Calculated properties

We ran Tersoff (force field) on ordered Ge0.2Si0.8 (R-3m) (-1.5% uniaxial strain parallel to [1-100]) and found that its volume is 20.4 Å³ per atom.

When KAs2 (Fd-3m) is calculated with MACE-MPA-0 (machine-learned potential), the volume is 24.2 Å³ per atom.

We ran rigid-ion Morse (force field) on β-tridymite silicon dioxide and found that its volume is 17.0 Å³ per atom. As measured, it has a volume of 15.23 Å³/atom (diffraction).

We ran rSCAN on N7Nb2Ta2Ti3 (R3m) and found that its volume is 10.2 Å³ per atom.

We ran DFT-PBE on ordered W0.5Mo0.5N (P3m1) (under biaxial strain of +1.5% in the (0001) plane) and found that its volume is 10.4 Å³ per atom.

We ran rev-vdW-DF2 on ordered Sn0.5Ge0.5O (P4/nmm) (+2% uniaxial strain parallel to [110]) and found that its volume is 16.3 Å³ per atom.

When Co12MoNb3 (P4/mmm) (under biaxial strain of +2% in the (001) plane) is calculated with SevenNet-0 (machine-learned potential), the volume is 12.2 Å³ per atom.

We ran DFT-PBE on rhombohedral tetracesium lead hexabromide and found that its volume is 45.4 Å³ per atom. In the lab, it shows a volume of 42.74 Å³/atom (293 K, diffraction).

When CMoP (Pmm2) is calculated with DFT-PBE, the volume is 12.6 Å³ per atom.

We ran revPBE on HfO6SiSn (P222_1) (P2221-ordered, unlike-pair fraction 0%) and found that its volume is 20.6 Å³ per atom.

We ran PBE+U on Mn2BiSb3O8 (Ama2) and found that its volume is 17.4 Å³ per atom.

We ran DFT-r2SCAN on NbRu (P4/mmm) and found that its volume is 15.8 Å³ per atom. Experimentally, NbRu (P4/mmm) has a volume of 15.21 Å³/atom (diffraction).

We ran Stillinger-Weber (force field) on ordered ZnS0.5Se0.5 (P3m1) (-0.5% uniaxial strain parallel to [0001]) and found that its volume is 21.3 Å³ per atom.

When monoclinic InSe (C2/m) is calculated with PET-OMAD-S+D3(BJ) (machine-learned potential) (remark: doubtful: it relaxed to a cell whose proportions differ from the given one's by over 8%), the volume is 23.8 Å³ per atom.

We ran DFT-r2SCAN on CuNaS4Y2 (Cmcm) and found that its volume is 21.6 Å³ per atom.

We ran DFT-r2SCAN on AgAl2Cu (P2/m) (under biaxial strain of +2.4% in the (001) plane) and found that its volume is 15.3 Å³ per atom.

When BaCaZr2O6 (Amm2) is calculated with PET-OMAD-S (machine-learned potential), the volume is 14.3 Å³ per atom.

When ZrPtS4 (P2/m) (-1.5% biaxial strain in the (100) plane) is calculated with PET-OMAD-S+D3(BJ) (machine-learned potential), the volume is 18.1 Å³ per atom.

When B2N3Sc (C2/m) is calculated with rev-vdW-DF2, the volume is 8.9 Å³ per atom.

When C2NbV (P-6m2) is calculated with MACE-MPA-0 (machine-learned potential), the volume is 10.4 Å³ per atom.

When ordered Ge0.5Si0.5S2 (I-4) (+1.2% uniaxial strain parallel to [110]) is calculated with WC, the volume is 22.8 Å³ per atom.

When ordered W0.25Mo0.75S1.5Te0.5 (Imm2) (under biaxial strain of -1.5% in the (010) plane) is calculated with rev-vdW-DF2, the volume is 19.6 Å³ per atom.

We ran DFT-PBE on FePtSb (P-62m) (at a pressure of 6 GPa) and found that its volume is 16.3 Å³ per atom.

We ran r2SCAN+SOC on rock-salt tin monoselenide and found that its volume is 27.1 Å³ per atom. When it is measured, the volume is 27.27 Å³/atom (diffraction).

When wurtzite beryllium telluride is calculated with GFN1-xTB (tight binding), the volume is 21.4 Å³ per atom.

When C5SiSn6 (Cm) (at a pressure of 2 GPa) is calculated with DFT-r2SCAN, the volume is 17.1 Å³ per atom.

We ran DFT-r2SCAN on In2PAs (P3m1) and found that its volume is 27.1 Å³ per atom.

We ran r2SCAN+rVV10 on PbSiSb2 (R3m) and found that its volume is 35.3 Å³ per atom.

We ran AM05 on Sr2TaSnO6 (P4/mmm) and found that its volume is 14.4 Å³ per atom.

When AgAu2CuSn2 (Cmcm) (under biaxial strain of +2.4% in the (001) plane) is calculated with DFT-r2SCAN, the volume is 19.6 Å³ per atom.

We ran DFT-PBE on GeHfO3 (Amm2) (at a pressure of 6 GPa) and found that its volume is 13.7 Å³ per atom.

We ran DFT-PBE on ordered In0.5Ga0.5P0.5Sb0.5 (Pmm2) (under biaxial strain of -2.4% in the (001) plane) and found that its volume is 27.3 Å³ per atom.